Calculated properties

[DFT (r2SCAN)] orthorhombic CeIrZn2(010) surface (Cmcm, orthorhombic): adsorption energy of whole N2 in r2SCAN = -0.89 eV
[DFT (r2SCAN)] LiMg2InTe4 (I-42m), (001) surface: surface energy = 0.50 J/m²
[DFT (r2SCAN)] hexagonal Si3Yb5 (P6_3/mcm, hexagonal): volume = 25.2 Å³ per atom
[DFT (r2SCAN)] hexagonal Ga2Pd3Y(10-12) surface (P6_3/mmc, hexagonal): work function = 3.70 eV
[DFT (r2SCAN)] monoclinic As4S4(021) surface (C2/c, monoclinic): surface energy = 0.06 J/m²
[r2SCAN+rVV10] cubic BaO3Zr(211) surface (Pm-3m, cubic): surface energy = 1.64 J/m²
[r2SCAN+U] tetragonal Cs2NiO2(211) surface (I4/mmm, tetragonal): surface energy = 0.22 J/m²
[band alignment (HSE06, as a correction to r2SCAN)] monoclinic Hf3O8Sn(001) surface (P2, monoclinic), against: InP: barrier for electrons from InP by HSE06 = 1.39 eV, barrier for holes from InP by HSE06 = 2.76 eV, limiting barrier from InP by HSE06 = 1.39 eV
[r2SCAN+rVV10] AgGaSe2 (P-4m2), (001) surface (remark: may be polar): surface energy = 1.14 J/m²
[r2SCAN+rVV10] tetragonal AsClNbO5Rb (P4/nmm, tetragonal): net moment = 0.00 μB per atom
[DFT (r2SCAN)] monoclinic B4Co3Mn(012) surface (Pm, monoclinic), spin polarisation off: surface energy = 2.43 J/m²
[DFT (r2SCAN)] orthorhombic InSe (Pnnm, orthorhombic): bulk modulus = 25 GPa [observed: InSe (3-layer polytype, R3m): bulk modulus 35 GPa (ultrasonic measurement)]
[r2SCAN, harmonic] cubic AuCa3N (Pm-3m, cubic): lowest optical phonon at Γ (negative if imaginary) by r2SCAN = 70 cm⁻¹, highest phonon at Γ without the LO shift by r2SCAN = 330 cm⁻¹, lowest phonon among the waves that double the cell (negative if imaginary) by r2SCAN = -35 cm⁻¹, most imaginary phonon (negative, or 0 if there is none) by r2SCAN = -35 cm⁻¹, top of the phonon spectrum by r2SCAN = 417 cm⁻¹
[B3LYP] monoclinic O15TeZn16 (Cm, monoclinic): energy of formation = -1.52 eV per atom
[DFT (r2SCAN)] monoclinic Pt3SiY4 (Pm, monoclinic), neutral vacancy on the Y sublattice: change of the net moment by a vacancy = 0.00 μB
[r2SCANh] tetragonal Al3As2CuSe2 (P-4m2, tetragonal): calculated least direct gap = 2.00 eV, calculated band gap with spin-orbit coupling = 1.96 eV, density = 4.23 g/cm³, energy above competing phases = 11 meV/atom
[hybrid DFT (HSE06)] triclinic Al15O32Sn8W (P1, triclinic): calculated band gap = 2.05 eV
[r2SCAN+U, at the ground state's structure] aluminate sodalite Al6O12SSr4: estimated depth of Ce³⁺'s 5d level below the conduction band = 0.16 eV
[DFT (r2SCAN)] W(110) surface, slab: large: adsorption energy of O by r2SCAN = -1.86 eV
[DFT (r2SCAN)] rhombohedral AsB24Ti11 (R-3m, rhombohedral): bulk modulus = 250 GPa
[DFT (r2SCAN)] monoclinic Cd3Co2Tm4 (P2/m, monoclinic): density = 9.61 g/cm³, energy above competing phases = 19 meV/atom, states at Fermi level = 0.55 per eV per atom
[DFT (r2SCAN)] Gd3WO6(BO3) (P63): energy of formation = -3.27 eV per atom
[r2SCAN+rVV10] monoclinic BiCuO2(001) surface (P2_1/m, monoclinic): semilocal electron affinity = 3.56 eV, semilocal ionisation energy = 4.52 eV
[optB86b-vdW] rock-salt PbSe (Fm-3m, cubic): volume = 29.1 Å³ per atom [observed: volume 28.45 Å³/atom (120 K, diffraction)]
[r2SCAN+U] La15Cu16AlO48 (R3): bulk modulus = 172 GPa
[DFT (r2SCAN)] trigonal MgSe5Zn4(11-20) surface (P3m1, trigonal): adsorption energy of whole H2 in r2SCAN = -0.13 eV
[r2SCAN+rVV10] hexagonal KRbTe2 (P-62m, hexagonal): energy of formation = -1.00 eV per atom
[DFT (r2SCAN)] hexagonal Ga2Ni3Tm (P6/mmm, hexagonal) (remark: 4f levels left out): calculated band gap = 0.00 eV
[DFT (r2SCAN)] Sr2AuGe2 (C2/m), interstitial Zn (remark: with one Au atom pushed out of its site): voltage for one added Zn atom = -0.47 V, volume that one added Zn atom takes up = 24.3 Å³
[DFT (r2SCAN)] orthorhombic AuGeTe (Pca2_1, orthorhombic): bulk modulus = 76 GPa
[r2SCAN, with faces that a learned potential relaxed and DFT didn't] tetragonal FeO6Sb2 (P4_2/mnm, tetragonal), face: (0 0 1): formation energy of a 5 nm particle, from slabs that a learned potential relaxed and DFT didn't = -1.441 eV per atom
[DFT (r2SCAN)] orthorhombic FeNdO3(120) surface: surface energy = 1.38 J/m²